Within HSEsol, Bi1 P1 Te1 Zn1 (space group R-3m) is found to have a calculated E_gap of 0.84 eV. Within GW (G0W0 from PBEsol), InGa3Al2N6 (space group C222) (-3% biaxial strain in the (001) plane, other dimensions held) is found to have a calculated minimum direct band gap of 3.345 eV. Within MACE-MPA-0 (machine-learned potential), Fe4 Pd3 Pt2 (space group Imm2) is found to have a heat of formation of -0.11 eV/atom. Sc6TeO12 (space group R-3) (at 8 GPa) was studied in HSE06, where its lattice parameter along the a axis equals 9.131 Å, its lattice parameter c equals 8.622 Å, its calculated density equals 4.715 g cm⁻³, its ⟨dNN⟩ equals 1.972 Å, its shortest O–neighbor distance in the first coordination shell equals 1.897 Å and its largest O–ligand distance in the first coordination shell equals 2.203 Å. Experiment gives Sc6TeO12 (rhombohedral, R-3) at ambient pressure a = 9.245, c = 8.734 Å (298 K, powder XRD). Al2 Ge2 K1 Na1 (space group P4mm) (P = 6 GPa) was studied in GGA-PBEsol, where its lattice parameter along the a axis equals 4.086 Å, its lattice parameter c equals 7.319 Å, its calculated density equals 3.551 g cm⁻³, its ⟨dNN⟩ equals 2.734 Å, its shortest Al–neighbor distance in the first coordination shell equals 2.562 Å and its largest Al–ligand distance in the first coordination shell equals 2.567 Å. Within PET-MAD-S 1.6 (machine-learned potential), As1 Rb1 S3 (space group Immm) is found to have a K0 of 12 GPa. B1 Cu2 In1 O4 (space group I-4) was studied in r²SCAN, where its atomic volume equals 10.7 Å³ per atom. Within GGA-PBEsol, Mg2 Pb2 S1 Se3 (space group P4mm) is found to have an electron effective mass of 0.23 mₑ. Within r²SCAN, Co3Ru2 (space group P4/mmm) is found to have a K0 of 195 GPa. B2 Co2 La1 Lu2 O3 (space group I4/mmm) (in the unit cell of LaY2Co2B2O3) was studied in WC, where its near-Fermi-level density of states (DOS, window half-width ≈ 0.2 eV) equals 0.290 states/eV per atom. Within r²SCAN, Ag2 Se2 Tl1 (space group I4/mmm) (in the unit cell of Cu2TlSe2) is found to have a near-Fermi-level density of states (DOS, window half-width ≈ 0.2 eV) of 0.539 states/eV per atom. Ga2 P1 Sb1 (space group Pmc21) was studied in GAM, where its Voigt–Reuss–Hill shear modulus equals 38.50 GPa, its aggregate Young's modulus Y (VRH) equals 93.27 GPa, its ν (Hill average) equals 0.211, its empirical Vickers hardness estimate equals 5.813 GPa, its longitudinal wave speed cL in a polycrystal equals 4.724 km/s and its vt (polycrystal) equals 2.858 km/s. Within M11-L, As2 Te1 Zr2 (space group Immm) is found to have a near-Fermi-level density of states (DOS, window half-width ≈ 0.2 eV) of 0.068 states/eV per atom. Hf1 Mo1 Se1 Te3 (space group P-6m2) was studied in HSE06, where its calculated E_gap equals 0.00 eV. Within vdW-DF2, In2SnSe3 (space group P21/m) (remark: doubtful: it includes the strain energy of another functional's geometry) is found to have a heat of formation of -0.44 eV/atom. Within HSE06@PBE, Mg1 O3 Zn2 (space group I-4m2) (+2% (110) biaxial strain, out-of-plane dimension fixed) is found to have a calculated minimum direct band gap of 3.084 eV. Measurements on Mg1 O3 Zn2 (alloy, P63mc) find a band gap of 3.99 eV (film, optical transmission). Tl5CuO2Te (space group P4/mmm) was studied in GGA-PBEsol, where its calculated E_gap equals 0.00 eV. AgPdNiGa (space group Pmmm) was studied in GGA-PBEsol (remark: doubtful: it relaxed to a cell whose proportions differ from the given one's by over 8%), where its near-Fermi-level density of states (DOS, window half-width ≈ 0.2 eV) equals 0.286 states/eV per atom, its mean Fermi velocity ⟨vF⟩ equals 3.745 10⁵ m/s, its Voigt–Reuss–Hill shear modulus equals 63.32 GPa, its aggregate Young's modulus Y (VRH) equals 168.7 GPa, its ν (Hill average) equals 0.332 and its longitudinal wave speed cL in a polycrystal equals 4.941 km/s. Co4 Ni1 Pd1 (space group P-6m2) was studied in r²SCAN, where its lattice parameter along the a axis equals 2.551 Å, its lattice parameter c equals 12.26 Å, its calculated density equals 9.628 g cm⁻³ and its ⟨dNN⟩ equals 2.451 Å. Au4 Ba3 In2 (space group C2/m) (under uniaxial strain of -1.6% in the [010] direction) was studied in r²SCAN, where its lattice parameter along the a axis equals 12.67 Å, its b-axis lattice constant equals 4.736 Å, its lattice parameter c equals 9.695 Å, its calculated density equals 8.940 g cm⁻³, its ⟨dNN⟩ equals 3.003 Å and its shortest Ba–neighbor distance in the first coordination shell equals 3.312 Å. Au1 C1 Cr1 Sc2 (space group Cmmm) (120-degree spiral spin configuration) was studied in LDA, where its calculated E_gap equals 0.00 eV. Ga3 Mn2 (space group P-3m1) (-1.2% (0001) biaxial strain) was studied in PBEsol+DMFT, where its maximum dynamically screened moment of a d shell in the paramagnetic state equals 1.750 μB and its largest equal-time local magnetic moment of any d shell equals 2.530 μB. Within HSE06, AgBi2 (space group P-3m1) is found to have a heat of formation of 0.16 eV/atom. In2NSb (space group R3m) was studied in r²SCAN, where its lattice parameter along the a axis equals 3.961 Å, its lattice parameter c equals 21.33 Å, its calculated density equals 6.282 g cm⁻³ and its ⟨dNN⟩ equals 2.351 Å.